Calculated properties

We ran r2SCAN on Ni2Cu3Al3 [R-3m, no. 166] and found that its atomic volume is 11.9 A^3/atom.
We ran r2SCAN on SmZnAsO [P4/nmm, no. 129] and found that its atomic volume is 17.9 A^3/atom.
We ran r2SCAN on Mn10Si9BN20 [I-4] and found that its atomic volume is 10.3 A^3/atom.
When TiReN3 [Cmcm] is calculated with r2SCAN, the atomic volume is 9.9 A^3/atom.
When Hf2Pt2SnGe [I-42d, no. 122] is calculated with r2SCAN+rVV10, the atomic volume is 20.1 A^3/atom.
We ran r2SCAN on Ti7Ta2O7N2 [Amm2] and found that its atomic volume is 10.5 A^3/atom.
When Lu2WO6 [P42/mnm, no. 136] is calculated with r2SCAN, the atomic volume is 12.9 A^3/atom. Experimentally, Lu2WO6 (P2/c) has a volume of 11.96 Å³/atom (300 K, diffraction).
When La3Sc2Hf5N10 [C2/m, no. 12] (without spin polarization) is calculated with r2SCAN, the atomic volume is 13.3 A^3/atom.
When Mg9Ni7Sn8 [F-43m] is calculated with r2SCAN, the atomic volume is 19.4 A^3/atom.
We ran r2SCAN on Ba2RuO6 [Fm-3m, no. 225] and found that its atomic volume is 15.1 A^3/atom.
When BaSi(BO3)2 [R-3, no. 148] is calculated with r2SCAN+rVV10, the atomic volume is 10.9 A^3/atom.
When ScCrTa2O8 [Imm2, no. 44] is calculated with HSE06, the atomic volume is 11.3 A^3/atom.
When alpha-ScO(OH) [Pnma, no. 62] is calculated with r2SCAN+rVV10, the atomic volume is 9.8 A^3/atom.
We ran r2SCAN on La2Ru [P42/mnm] and found that its atomic volume is 32.1 A^3/atom.
We ran r2SCAN on NiIr3Si4 [R3] (no spin) and found that its atomic volume is 12.8 A^3/atom.
We ran r2SCAN on SrCu3Al2 [Cmmm] and found that its atomic volume is 17.1 A^3/atom.
We ran r2SCAN on Rb4MgMoN4 [I222, no. 23] and found that its atomic volume is 20.9 A^3/atom.
We ran r2SCAN on Sr2GeNbO6 [Fm-3m] (no spin) and found that its atomic volume is 12.1 A^3/atom.
We ran r2SCAN on LaAgZn6Al4Ta4O24 [P23, no. 195] and found that its atomic volume is 10.3 A^3/atom.
We ran r2SCAN+rVV10 on Ba6BiAl(BO3)6 [P-3m1] and found that its atomic volume is 13.3 A^3/atom.
We ran PBEsol on Mo2RePt3 [Pmma, no. 51] and found that its atomic volume is 14.8 A^3/atom.
When CsPd2AlGe [P4/nmm, no. 129] is calculated with r2SCAN+rVV10, the atomic volume is 22.6 A^3/atom.
When BiNb5O15 [P-1, no. 2] is calculated with r2SCAN, the atomic volume is 14.2 A^3/atom.
We ran r2SCAN on CoZr2GeTe2 [P-4m2, no. 115] and found that its atomic volume is 22.9 A^3/atom.